DFT results

compound  symmetry  system  experimental value  theory  remark  calculated band gap [eV]
tetragonal Hg4CdS5  I-4m2  -  -  r²SCAN  doubtful: the gap is so narrow that the bands may be crossed or inverted  0.09
Hg3Cd5S5Se3  P3m1  on the lattice of Hg3Zn5S5Se3  -  DFT-LDA  -  0.00
orthorhombic AlBN2  Pmn21  -  -  HSE  -  5.72
cubic Laves phase ZrCo2  -  -0.8% strain applied along the [001] axis  -  GGA-PBEsol  -  0.00
Rb4Al3GaSi2Ge2  Imm2  -  -  HSE  -  0.64
LuAlNb2O8  Cm  on the lattice of LuGaNb2O8  -  HSE  -  4.83
hexagonal boron(III) chloride  P63/m  at p = 4 GPa  -  r2SCAN+D3(BJ)-ATM  -  4.52
triclinic Zn2SnSiAsP3  P1  -  -  HSE  -  1.89
trigonal Ga2C  P-3m1  using the Al2C cell parameters  -  DFT-LDA  -  0.00
tetragonal Ta8Hg  I4/mmm  -  -  HSE12s  -  0.00
orthorhombic Ga2AlSb3  C2221  -  -  evGW0@PBEsol  -  1.16
orthorhombic BaCaGeBi  Pmmm  using the BaCaSnBi cell parameters  -  HSE  -  0.00
monoclinic CrCuTe4  P2/m  -  -  r2SCAN+rVV10  -  0.00
hexagonal Hf6PtAl2  P-62m  at p = 6 GPa  -  OFR2  -  0.00
monoclinic Sr2InTaO6  C2/m  using the Sr2GaTaO6 cell parameters  unstrained Sr2InTaO6 (P21/c): band gap 3.84 eV (powder, diffuse reflectance)  DD-r2SCANH+SOC  -  7.15
WMnNiAl  F-43m  +3% shear strain between [001] and [110]  -  HSE  -  0.00